In the lab, O2V (P42/mnm) shows a volume of 9.77 Å³/atom (diffraction).
Task: estimate the RPBE result for rutile O₂V.
Answer: atomic volume 10.2 Å³ per atom

Task: estimate the PET-OMat-S (machine-learned potential) result for InS₂ScSe (P2/m, No. 10) (remark: without LO-TO splitting).
Answer: top zone-centre optical mode 326 cm⁻¹

Q: What does PET-OMAD-S (machine-learned potential) give for LiAlS2 (Pmmm)?
A: The ΔHf is -0.89 eV per atom.

Task: estimate the SevenNet-l3i5 (machine-learned potential) result for ordered In₀.₅GaAl₀.₅O₃ (Cm, No. 8) (uniaxially strained by +2% along [010]).
Answer: strain-induced change in total energy 3.221 meV/atom and uniaxial stress (+ tensile, − compressive) 4.454 GPa

Q: What does DFT-LDA give for GeSi₄Sn (P3m1, No. 156) (remark: without LO-TO splitting)?
A: The top zone-centre optical mode is 478 cm⁻¹.

Q: What does GGA-PBE give for CMoNNb (Pmm2, No. 25)?
A: The mass density is 8.479 g cm⁻³ and the mean nearest-neighbour distance is 2.177 Å.

Task: estimate the PET-OMat-S (machine-learned potential) result for a two-dimensional structure of GeSe (biaxially strained in plane by +2.25%) (remark: doubtful: it relaxed to a cell whose proportions differ from the given one's by over 8%).
Answer: strain-induced change in total energy 4.935 meV/atom and average in-plane stress σ2D (+ tensile, − compressive) 0.639 N/m

Task: estimate the rSCAN result for TiSi (titanium silicide) (Cmmm, No. 65).
Answer: D(E) averaged from about 0.2 eV below to about 0.2 eV above EF 0.504 states/eV per atom

Task: estimate the Tersoff (force field) result for Ge9Si5 (R3m).
Answer: bulk modulus 83 GPa

Task: estimate the GGA-PBEsol result for MnFeCoNi intermetallic (Pmmm, No. 47) (remark: without LO-TO splitting).
Answer: top zone-centre optical mode 312 cm⁻¹

Q: What does DFT-LDA give for ordered PbS₀.₇₅Se₀.₂₅ (R3̄m, No. 166) (uniaxially strained by -2.4% along [0001])?
A: The lowest optical-branch frequency at the BZ center (negative for an imaginary mode) is 30.89 cm⁻¹.

Task: estimate the PBE+D3(BJ) result for InNbP2Br2 (P2/m).
Answer: unit-cell parameter a 6.069 Å, unit cell dimension b 3.513 Å, cell length c 6.901 Å, mass density 4.885 g cm⁻³, mean nearest-neighbour distance 2.552 Å and β (conventional cell) 97.13 deg

Q: What does GGA-PBEsol give for Ag₃P (silver phosphide) (P6₃/mmc, No. 194)?
A: The atomic volume is 17.0 Å³ per atom.

Task: estimate the PBE+U result for MnNa₅O₆Sb (P3̄1c, No. 163).
Answer: highest spin moment of any atom 4.620 Bohr magnetons

Experiment gives unstrained LaCuS2 (P21/c) a volume of 20.70 Å³/atom (diffraction).
Task: estimate the GGA-PBEsol result for LaCuS₂ (lanthanum copper sulfide) (P2₁/c, No. 14) (uniaxially strained by +2% along [010]).
Answer: atomic volume 20.0 Å³ per atom

Q: What does GGA-PBEsol give for AlLaO₆PbTi (F4̄3m, No. 216) (uniaxially strained by +2% along [001])?
A: The mass density is 7.483 g cm⁻³, the mean nearest-neighbour distance is 2.067 Å, the shortest center-to-vertex distance in the Ti coordination polyhedron is 1.937 Å, the maximum first-shell bond length around titanium is 1.979 Å and the mean transverse strain ε_trans is -0.571 %.

Task: estimate the GGA-PBE result for Rb₂PbSnI₆ (rubidium lead tin iodide) (P4/mmm, No. 123).
Answer: atomic volume 50.9 Å³ per atom

Q: What does GGA-PBE give for PdNi₃Ge₄ (palladium nickel germanide) (Pm, No. 6) (uniaxially strained by -1.6% along [100])?
A: The maximum first-shell bond length around nickel is 2.909 Å and the mean transverse strain ε_trans is 0.595 %.

Q: What does PET-MAD-S 1.6 (machine-learned potential) give for WMo₂Si₆ (tungsten molybdenum silicide) (C222, No. 21)?
A: The ΔHf is -0.36 eV per atom.

Q: What does GGA-PBE give for a two-dimensional structure of H₂Mg₂O₃ (biaxially strained in plane by +3%)?
A: The IP is 3.93 eV.

Task: estimate the GGA-PBEsol result for In₅Sn intermetallic (C2/m, No. 12) (under biaxial strain of -1.5% in the (010) plane).
Answer: unit-cell parameter a 16.45 Å, unit cell dimension b 3.500 Å, cell length c 5.499 Å, mass density 7.500 g cm⁻³, mean nearest-neighbour distance 3.247 Å and shortest center-to-vertex distance in the In coordination polyhedron 3.241 Å

Measurements on MnS (α, Fm-3m) find an ordered moment of 5 μB (for Mn, 4.2 K).
Task: estimate the GGA-PBE result for MnS (manganese sulfide) (P6₃/mmc, No. 194).
Answer: highest spin moment of any atom 3.936 Bohr magnetons

Task: estimate the SevenNet-0 (machine-learned potential) result for Sc2RuBiO6 (R3) (remark: without LO-TO splitting).
Answer: top zone-centre optical mode 546 cm⁻¹

Task: estimate the MACE-MPA-0+D3(BJ) (machine-learned potential) result for K4NaAgCl6 (Cmmm).
Answer: atomic volume 27.6 Å³ per atom